Compound, Space group, Case, Functional, Remark, Result, experimental value
PN2F5, P1, at 3 GPa, SevenNet-l3i5+D3(BJ) (machine-learned potential), doubtful: it relaxed to a cell whose proportions differ from the given one's by over 8%, volume 14.2 Å³/atom, -
PdCuSb2, "P-3m1, no. 164", -, HISS, doubtful, mean Fermi velocity 9.155 10⁵ m/s, -
Bi4SSe5, "C2/m, no. 12", -, r2SCAN+D3(BJ), -, mean electron mass 0.19 m_e, -
SrCaSb, "I4/mmm, no. 139", pressurized to 8 GPa, LDA+SOC, -, calculated band gap 0.00 eV, -
BrF5, Cmc21, -, rVV10, doubtful: it relaxed to a cell whose proportions differ from the given one's by over 8%, volume 14.9 Å³/atom, -
germanium diselenide, "P-3m1, no. 164", -, PBEsol, -, calculated band gap 0.00 eV, GeSe2 (amorphous): optical gap = 2.2 eV (optical absorption)
Rb3AgI2, "Immm, no. 71", -, PBEsol, doubtful, mean electron mass 0.66 m_e, -
tetragonal TlInTe2, I4/mcm, at 1.5 GPa, r2SCAN, -, lattice constant a 8.466 Å; lattice constant c 7.192 Å; density 7.402 g/cm³; mean distance to the nearest neighbour 3.011 Å; shortest distance from In to its first shell of neighbours 2.819 Å; longest distance from In to its first shell of neighbours 2.819 Å, "TlInTe2 (I4/mcm) at ambient pressure: a = 8.478, c = 7.186 Å (diffraction)"
YAlPAs, "Cc, no. 9", -, HSE06, -, mean distance from the Y site to its 4 nearest neighbours 2.854 Å, -
ScRhH6, "R-3m, no. 166", -, PBEsol, -, density of states within about 0.2 eV of the Fermi level 0.049 states/eV per atom; shear modulus (Hill average) 43.86 GPa; Young's modulus (Hill average) 113.9 GPa; elastic constant C11 171.3 GPa; elastic constant C12 57.08 GPa; elastic constant C13 60.41 GPa, -
Rb2NaRhBr6, "P-3m1, no. 164", -, PET-MAD-S 1.6 (machine-learned potential), -, elastic constant C44 3.77 GPa; Poisson's ratio (Hill average) 0.252; longitudinal speed of sound in a polycrystal 2.241 km/s; transverse speed of sound in a polycrystal 1.290 km/s; elastic Debye temperature 133.3 K, -
Ru2Ge3, "P-4c2, no. 116", biaxially strained by +1.5% in the (001) plane, rev-vdW-DF2, -, calculated smallest direct gap 0.281 eV, "unstrained Ru2Ge3 (tetragonal high-temperature phase, P-4c2): band gap = 0.34 eV (high-temperature phase, gap derived from resistivity, resistivity vs temperature)"
KLiBe2P2, "P-3m1, no. 164", -, PBEsol, without LO-TO splitting, top optical phonon 645 cm-1, -
BaSrMg4Ag6, "P6/mmm, no. 191", biaxially strained by +4.5% in the (10-10) plane, PET-OMAD-S (machine-learned potential), -, "energy relative to the unstrained cell 20.61 meV/atom; mean in-plane stress, positive in tension 3.115 GPa", -
cesium lead bromide, "I4/mcm, no. 140", -, r2SCAN, -, mean electronic relative permittivity 4.032; long-wavelength refractive index (mean over directions) 2.008, -
ScIr3Al2, P4/mmm, -, r2SCAN, -, volume 14.4 Å³/atom, -
Li2ClI, "I-42d, no. 122", -, PBEsol, without LO-TO splitting, top optical phonon 387 cm-1, -
SrPdCuZn, "R3m, no. 160", -, PET-OMAD-S (machine-learned potential), -, energy of formation -0.37 eV/atom, -
In2SbBi, "P-4m2, no. 115", -, r2SCAN, -, shear modulus (Hill average) 19.33 GPa; Young's modulus (Hill average) 49.88 GPa; elastic constant C11 69.44 GPa; elastic constant C12 18.44 GPa; elastic constant C13 30.98 GPa; elastic constant C33 56.91 GPa, -
AgInGeSe4, "I-4, no. 82", uniaxial strain ∥ [001]: +1.5%, r2SCAN+D3(BJ), -, volume 26.1 Å³/atom, -
NaAlTe2, "P-4m2, no. 115", -, PBEsol, -, calculated smallest direct gap 1.210 eV, -
SnGe3C2, P3m1, -1.6% biaxial strain in the (0001) plane, r2SCAN, -, lowest optical phonon at the zone centre (negative if imaginary) 69.84 cm⁻¹, -
TiSn3SSe7, "P3m1, no. 156", -, rVV10, -, bulk modulus 35 GPa, -
MgZn4Se5, "R-3m, no. 166", -, SevenNet-0 (machine-learned potential), -, volume 19.7 Å³/atom, -